Computed values

We ran r2SCAN on AuGaMg (P-62m) and found that its theoretical band gap is 0.0 eV.

We ran r²SCAN+rVV10 on Hf5Pt2Cu3In3Sn2 (C2) and found that its theoretical band gap is 0.2 eV.

When GdB3O6 (R3) is calculated with HSE06, the theoretical band gap is 6.7 eV.

We ran DD-RSH-CAM with spin-orbit coupling on ordered In0.75Al0.25P (P-43m) and found that its theoretical band gap is 2.0 eV. Experiment gives In0.75Al0.25P (alloy, P63mc) a band gap of 2.05 eV (nanostructure, 300 K, cathodoluminescence).

We ran HSE06 on AlCaFO4Si (C2/c) and found that its theoretical band gap is 7.3 eV.

When BeO14Pb4Si4Zn (P-4) is calculated with DD-r²SCANH with spin-orbit coupling, the theoretical band gap is 5.1 eV.

When Cd3O9PbSi2 (P21/c) is calculated with HSE06, the theoretical band gap is 2.6 eV.

When rhombohedral perovskite Br3CsGe is calculated with HSE06+D3, the theoretical band gap is 1.4 eV.

When ordered Sr0.5Ca0.5Cu2 (Imm2) is calculated with PBEsol, the theoretical band gap is 0.0 eV.

When K2BiTeS (P-1) is calculated with r²SCAN+rVV10, the theoretical band gap is 1.5 eV.

We ran r2SCAN on Ba2Pd2Zn (Immm) and found that its theoretical band gap is 0.0 eV.

We ran HSE06 on AgBeNaS4Si (Pc) and found that its theoretical band gap is 4.0 eV.

When BaK2OTe (Imma) is calculated with HSE06+D3, the theoretical band gap is 2.8 eV.

When Ti3Au4Sn4 (I-42m) is calculated with HSE06, the theoretical band gap is 0.6 eV.

We ran HSE06 on Br4HgMg3S2 (C2/m) and found that its theoretical band gap is 4.1 eV.

When orthorhombic perovskite LaO3Y is calculated with HSE06, the theoretical band gap is 6.3 eV.

We ran r²SCAN+rVV10 on Ta7Se2S (P4/nmm) and found that its theoretical band gap is 0.0 eV.

When CuAl2-type NiZr2 is calculated with r2SCAN, the theoretical band gap is 0.0 eV. Experiment gives it a band gap of 0 eV (a metal, no gap).

When AuCuGa2S4 (I-4) is calculated with HSE06, the theoretical band gap is 1.6 eV.

When Al7P5Se3 (P3m1) is calculated with DD-r²SCANH with spin-orbit coupling, the theoretical band gap is 2.9 eV.

We ran r2SCAN on BaO2Zn (P3121) and found that its theoretical band gap is 2.9 eV.

We ran HSE06 on B6O13Zn4 (I-43m) and found that its theoretical band gap is 5.4 eV. When it is measured, the band gap is 5.71 eV (UV cutoff edge in transmission).

When Ga5O12Sc3 (P21/m) is calculated with HSE06, the theoretical band gap is 4.8 eV.

When O6SbSrTa (P312) is calculated with HSE06, the theoretical band gap is 4.8 eV.